crystal & symmetry & case & functional & result & experiment \\
\hline
ScAgSe$_{2}$(100) surface & P2$_{1}$2$_{1}$2$_{1}$, No. 19 & 9.9 Å film & r2SCAN meta-GGA & calculated minimum direct energy gap 1.199 eV & - \\
Ba$_{2}$OsH$_{6}$(111) surface & Fm-3m, No. 225 & 4.6 Å film & rVV10 & calculated minimum direct energy gap 1.377 eV & - \\
CdSnGe$_{2}$O$_{6}$(001) surface & C2/c, No. 15 & 7.9 Å film & HSE06 hybrid DFT & calculated minimum direct energy gap 2.443 eV & - \\
BaV$_{2}$O$_{6}$(010) surface & C2/m, No. 12 & 7.5 Å film & HISS & calculated minimum direct energy gap 5.335 eV & - \\
FeSbSe & P21/c & (010) surface, 6.0 Å film & HSE06 hybrid DFT & calculated minimum direct energy gap 1.204 eV & - \\
SbSeCl & R-3m, No. 166 & ultrathin sheet, 5 layers & DFT-LDA & calculated minimum direct energy gap 0.774 eV & - \\
Na$_{5}$HCl$_{4}$ & R-3m, No. 166 & - & HSE06 hybrid DFT & calculated minimum direct energy gap 5.405 eV & - \\
anatase TiO$_{2}$(101) surface & - & 3.5 Å film & HSE12s & calculated minimum direct energy gap 5.501 eV & bulk TiO2 (anatase, I41/amd): smallest direct gap = 3.5 eV \\
ZnWO$_{4}$(010) surface & P2$_{1}$/c, No. 14 & 7.0 Å film & r2SCAN meta-GGA & calculated minimum direct energy gap 2.486 eV & - \\
In$_{3}$GaP$_{4}$(100) surface & I-42m, No. 121 & 8.7 Å film & HSE06 hybrid DFT & calculated minimum direct energy gap 1.631 eV & In0.75Ga0.25P (P63mc): band gap = 1.6 eV (nanostructure, 10 K, photoluminescence assigned to band-to-band emission) \\
BiSeBr & P3m1 & sheet, 2 layers & sX-LDA & calculated minimum direct energy gap 1.853 eV; direction-averaged hole mass m$_{h}$ (harmonic mean) 1.156 m_0 & BiSeBr (Pnma): smallest direct gap = 1.54 eV (film, room-temperature photoluminescence peak) \\
Pb$_{3}$SnS$_{3}$Se(11-20) surface & R3m, No. 160 & 8.4 Å film & HISS+SOC & calculated minimum direct energy gap 1.671 eV & - \\